Ga2PAs in P-4m2, tetragonal; HSE06 hybrid DFT; calculated smallest direct gap 2.091 eV [measured: GaP0.5As0.5 (alloy, F-43m): smallest direct gap 2.04 eV (polycrystal, 1e+17 carriers per cm³, 300 K, electroreflectance)]
ZnSe in P63mc, hexagonal, with the lattice vectors of ZnS; HSE06@PBE; calculated smallest direct gap 2.936 eV [measured: unstrained ZnSe (F-43m): band gap 2.58 eV (298 K)]
WMoSi4 in P2, monoclinic, uniaxial [100] strain of +4.5%; HSEsol (remark: doubtful: the step to a band edge, which was taken from another method's bands, may not hold here); calculated smallest direct gap 0.866 eV
AlB3N4 in Pmm2, orthorhombic; GFN1-xTB (tight binding) (remark: doubtful: it relaxed to a cell whose proportions differ from the given one's by over 8%); calculated smallest direct gap 1.397 eV
zinc-blende SiGe in F-43m, at 3 GPa; GW (G0W0 from PBEsol); calculated smallest direct gap 3.151 eV
Ga3AlAs4 in R3m, rhombohedral, uniaxial [1-100] strain of +3%; GGA-PBEsol; calculated smallest direct gap 0.391 eV [measured: Ga0.75Al0.25As (alloy, F-43m): band gap 1.81 eV (film, 300 K, direct, reflectivity)]
KBiZr2O6 in Pmm2, orthorhombic, at p = 10 GPa; HSE06@PBE; calculated smallest direct gap 5.180 eV
LiGaGe-type LiZnSb; HSE06+D3(BJ); calculated smallest direct gap 1.095 eV
orthorhombic perovskite BaTiO3, +1% (001) biaxial strain; HSE03; calculated smallest direct gap 4.073 eV [measured: unstrained BaTiO3 (P4mm): smallest direct gap 3.05 eV (298 K, optical absorption)]
K2Be2AsBi in P-6m2, hexagonal; GW (G0W0 from PBE); calculated smallest direct gap 0.658 eV
LaAgSeTe in P21/c; PBE0@PBE; calculated smallest direct gap 2.039 eV
W2S3Se in P3m1, trigonal; r2SCAN meta-GGA; calculated smallest direct gap 1.266 eV
tausonite (SrTiO3), +1.5% (001) biaxial strain; GGA-PBE; calculated smallest direct gap 2.107 eV [measured: unstrained SrTiO3 (Pm-3m): smallest direct gap 3.74 eV (photoelectrolysis quantum efficiency)]
HfSi7C8 in P3m1; GLLB-SC; calculated smallest direct gap 2.371 eV
GeSe2 in Fdd2, orthorhombic, +0.75% (001) biaxial strain; GGA-PBE; calculated smallest direct gap 1.562 eV [measured: unstrained GeSe2 (P21/c): band gap 2.5 eV (crystalline)]
MgHgS2 in R3m, rhombohedral, uniaxial [11-20] strain of -2.4%; GW (G0W0 from PBEsol); calculated smallest direct gap 1.507 eV
Al2InGaO6 in R3, rhombohedral, with the lattice vectors of Sc2InGaO6; GGA-PBE; calculated smallest direct gap 2.122 eV
rock-salt RbF in Fm-3m; DFT-LDA; calculated smallest direct gap 5.186 eV [measured: band gap 10.3 eV]
10H-ZnS in P63mc, hexagonal, input structure: variant 1 in space group P63mc; PBE0@PBE; calculated smallest direct gap 3.916 eV [measured: ZnS (β, F-43m): band gap 3.54 eV (300 K)]
Na2PtO3 in Fddd, orthorhombic, -2% (001) biaxial strain; HSE06@PBE; calculated smallest direct gap 3.309 eV
NaBiHfTiO6 in F-43m; HSE06 hybrid DFT; calculated smallest direct gap 2.451 eV
Sn2Ge2Se3Te in Pm, +1.12% shear strain between [010] and [001]; HSE06@PBE (remark: doubtful: the k-points may have missed a band edge, or a crossing of bands); calculated smallest direct gap 1.122 eV
MgZnO2 in Cm, -3% biaxial strain in the (001) plane, other dimensions held; PBE+D3(BJ); calculated smallest direct gap 1.848 eV [measured: MgZnO2 (alloy, P63mc): band gap 4.5 eV (film)]
Pb3F5I in Cmc21, orthorhombic, shear strain of +1.2% between the [010] and [100] directions; SCAN; calculated smallest direct gap 3.753 eV